Simulation summary

crystal & symmetry & case & functional & remark & result & experimental value \\
\hline
Fe3Al & Fm-3m & at 10 GPa & WC & - & average vF 2.106 10⁵ m/s; largest atomic spin magnetic moment 2.206 μ_B & Fe3Al (Fm-3m) at ambient pressure: ordered moment = 2.2 μB (for Fe, Fe site with eight Fe neighbours) \\
Sc7YN8 & Cmmm, orthorhombic & - & DFT (PBE) & - & average DOS within approximately ±0.4 eV of the Fermi level 0.039 states/eV per atom & - \\
Ir2Au2Ga3Al3 & Pm, monoclinic & +0.8% [001] uniaxial strain & DFT-LDA & - & distance from Au to its farthest first-shell neighbor 3.159 angstrom; ⟨ε⊥⟩ -0.246 % & - \\
LiMn2S4 & Fd-3m, cubic & - & AM05 & - & largest atomic spin magnetic moment 2.472 μ_B & - \\
vanadium(II) oxide & I4/mmm, tetragonal & - & DFT (PBE) & - & V/N 9.7 Å³/atom & VO (Fm-3m): volume = 8.57 Å³/atom (diffraction) \\
Sc3Y2Al3N8 & Cm, monoclinic & -1.6% (010) biaxial strain & r2SCAN meta-GGA & - & calculated minimum direct band gap 1.476 eV & - \\
HfNb3N4 & R-3m, rhombohedral & at a pressure of 2 GPa & DFT (PBEsol) & - & relative volume change -0.615 % & - \\
B2NP & P-6m2 & at 2 GPa & DFT-LDA & - & V/N 11.9 Å³/atom & - \\
MgZn2O3 & P3m1, trigonal & - & GW (G₀W₀@PBEsol) & - & calculated electronic band gap 2.75 eV & MgZn2O3 (alloy, P63mc): band gap = 3.99 eV (film, optical transmission) \\
nantokite (copper monochloride) & - & - & PW91 & - & VRH Poisson's ratio 0.402; longitudinal sound speed in the polycrystalline material 3.940 km s⁻¹; isotropic aggregate VS 1.596 km s⁻¹; θD from elastic constants 198.6 K & Poisson's ratio = 0.396 (zincblende, Hill average from single-crystal stiffnesses, ultrasonic pulse), longitudinal speed of sound = 3.512 km/s (zincblende, Hill average from single-crystal stiffnesses, ultrasonic pulse), transverse speed of sound = 1.456 km/s (zincblende, Hill average from single-crystal stiffnesses, ultrasonic pulse), Debye temperature = 179 K \\
silicon(IV) oxide & Pna21, orthorhombic & +0.8% [001] uniaxial strain & optB88-vdW & - & V/N 13.2 Å³/atom & unstrained SiO2 (P3221): volume = 12.54 Å³/atom (diffraction) \\
Sb2AlAs3 & I-4m2, tetragonal & - & MS2 & - & average DOS within approximately ±0.2 eV of the Fermi level 0.287 states/eV per atom & - \\
SnGe3O8 & C2/m, monoclinic & +1% [001] uniaxial strain & RPBE & - & directional harmonic mean hole mass ⟨1/mh*⟩⁻¹ 1.445 m₀ & - \\
Pb2MnHgO4 & P4/mmm, tetragonal & - & HSE06 hybrid DFT & - & calculated electronic band gap 1.31 eV & - \\
GeSSe & P3m1, trigonal & - & PBE+D3(BJ) & - & arithmetic mean of the Voigt and Reuss shear moduli 23.11 GPa; Young's modulus E in the Hill approximation 57.82 GPa; elastic modulus C11 132.0 GPa; elastic modulus C12 41.45 GPa; elastic modulus C13 14.32 GPa; elastic modulus C33 32.56 GPa & - \\
MoAg & Cmmm, orthorhombic & - & DFT (PBEsol) & - & unit-cell edge length a 3.412 angstrom; b-axis lattice constant 4.009 angstrom; c-axis lattice parameter 4.605 angstrom; ρ 10.74 g/cc; avg. NN distance rNN 2.632 angstrom; minimum distance from Ag to its nearest neighbors 2.632 angstrom & - \\
W2SeTe3 & P3m1, trigonal & - & PBE+D3(BJ) & - & unit-cell edge length a 3.443 angstrom; c-axis lattice parameter 13.50 angstrom; ρ 9.942 g/cc; avg. NN distance rNN 2.665 angstrom; minimum distance from W to its nearest neighbors 2.560 angstrom; distance from W to its farthest first-shell neighbor 2.724 angstrom & - \\
boron nitride & P63/mmc, hexagonal & +1% (0001) biaxial strain & rVV10 & - & unit-cell edge length a 2.541 angstrom; ρ 2.200 g/cc; avg. NN distance rNN 1.467 angstrom; minimum distance from N to its nearest neighbors 1.467 angstrom; distance from N to its farthest first-shell neighbor 1.467 angstrom; strain perpendicular to the (0001) plane 0.165 % & unstrained BN (hexagonal, P63/mmc): density = 2.27 g/cm³ (theoretical density); unstrained BN (hexagonal, graphite-type, P63/mmc): a = 2.504 Å \\
zinc monoxide & - & - & PBEsol+D3 & - & arithmetic mean of the Voigt and Reuss shear moduli 42.40 GPa; Young's modulus E in the Hill approximation 117.4 GPa; structural energy difference relative to the P42/mnm form -47.51 meV per atom; VRH Poisson's ratio 0.384; longitudinal sound speed in the polycrystalline material 6.234 km s⁻¹ & shear modulus = 44.2 GPa, Young's modulus = 123.5 GPa (bulk reference value, conventional grain size), Poisson's ratio = 0.357 (zincite), longitudinal speed of sound = 6.4 km/s (zincite) \\
Mn3Al & I4/mmm, tetragonal & same cell size and shape as Mn3Ga & DFT (PBE) & - & net magnetization 0.40 μB/atom & - \\
Sr2IrVO6 & I4/m, tetragonal & +3% (110) biaxial strain & PET-OMAD-S+D3(BJ) (machine-learned potential) & - & strain energy 22.34 meV per atom; average in-plane stress (tensile positive) 10.12 GPa & - \\
elemental tin & P63/mmc, hexagonal & - & PET-OMAD-S (machine-learned potential) & - & V/N 34.8 Å³/atom & Sn (I41/amd): volume = 27.05 Å³/atom (diffraction) \\
GaAlNSb & Pmm2, orthorhombic & - & r2SCAN meta-GGA & - & bulk modulus K 61 GPa & - \\
KScHf2O6 & Amm2, orthorhombic & - & r2SCAN meta-GGA & doubtful & effective mass of electrons 2.10 m₀ & - \\
SbGaSe2Te & R3m, rhombohedral & - & vdW-DF-C09 & doubtful: it includes the strain energy of another functional's geometry & E_form -0.29 eV/atom & - \\
Pt3Zn3AlGe & Amm2, orthorhombic & same cell size and shape as Pt3Zn3AlSn & DFT (PBE) & - & calculated electronic band gap 0.00 eV & - \\
ZrTi2Cd2Sn2 & Fmmm, orthorhombic & - & PET-MAD-S 1.6 (machine-learned potential) & - & bulk modulus K 95 GPa & - \\
MnZnTe2 & R-3m, rhombohedral & - & DFT (PBE) & - & E_form -0.18 eV/atom & - \\
Pb6O & P-31c, trigonal & -3% (0001) biaxial strain & TPSS & - & calculated electronic band gap 0.00 eV & - \\
Ba2AlTaO6 & Fm-3m & - & r2SCAN meta-GGA & - & effective mass of electrons 0.92 m₀ & - \\
Al2InGaO6 & R3, rhombohedral & -0.8% [11-20] uniaxial strain & DFT (PBEsol) & - & strain energy 0.640 meV per atom; stress along the uniaxial loading direction (positive for tension) -2.464 GPa & - \\
Ga5AlBi6 & Cm, monoclinic & - & DFT (PBEsol) & - & calculated electronic band gap 0.00 eV & - \\